Calculated properties

1. Ca2SeH2 (I4/mmm): DFT (LDA) reciprocal of the direction-averaged inverse hole effective mass 0.680 m₀, G_VRH 34.67 GPa, E_Hill 86.45 GPa, elastic tensor component C11 141.4 GPa, elastic tensor component C12 14.11 GPa
2. Mn-Ni-Ga compound MnNi₃Ga₂ (P3̄m1), ε_biax = +0.75% in the (0001) plane: DFT-r2SCAN cell length a 4.099 Å, unit-cell edge length c 5.007 Å, density 8.443 g/cm³, average distance from each atom to its closest neighbor 2.461 Å, shortest Ni–X distance (X in the first shell) 2.440 Å, longest Ni bond length in the first coordination shell 3.051 Å
3. barium arsenide (BaAs₂) (P2₁/m): MS0 density of states N(E) averaged over approximately EF ± 0.2 eV 0.113 states/eV per atom
4. mercury telluride (HgTe) (Pmmn): DFT-PBEsol cell volume per atom 37.5 Å³/atom [measured: HgTe (F-43m): volume 33.70 Å³/atom (diffraction)]
5. CsK₂H₆N₃ (Cm): PET-OMat-S (machine-learned potential) E_form -0.38 eV/atom
6. InFeB2O6 (R-3): DSH (remark: not the ground state) calculated energy gap 5.95 eV
7. Ta-Mo-Pd compound TaMoPd₂ (Cmmm): DFT-PBEsol min. optical phonon freq. at Γ (imag. as negative) 71.81 cm^-1, dimensionless electron–phonon coupling λel-ph 0.402, electron MFP at 300 K 6.734 nm
8. potassium silver fluoride (KAgF₆) (R3̄m), at p = 6 GPa: r2SCAN+D4 (remark: without LO-TO splitting) top zone-centre optical mode 656 cm^-1
9. Pb₂Zn₂SeSTe₂ (Pm): DFT-HSE06 E_form -0.55 eV/atom
10. yttrium platinum gallium silicide (Y₃PtGa₃Si₂) (P6̄2m): DFT-r2SCAN density 6.963 g/cm³, average distance from each atom to its closest neighbor 2.742 Å, cell length a 6.899 Å, unit-cell edge length c 4.207 Å, ⟨dNN⟩ (Pt site, 9-fold coordination) 2.742 Å
11. V-Mo compound V₃Mo₂ (R3̄m), -0.75% [0001] uniaxial strain: DFT-HSE06 density of states N(E) averaged over approximately EF ± 0.2 eV 0.570 states/eV per atom, E_strained − E_unstrained 0.477 meV atom⁻¹, uniaxial stress σ (positive in tension) -1.248 GPa
12. Sr₂OI₂ (Ibam), ε_biax = +1% in the (100) plane: PET-OMat-S+D3(BJ) (machine-learned potential) E_strained − E_unstrained 0.803 meV atom⁻¹, mean in-plane normal stress in the tension-positive convention 0.413 GPa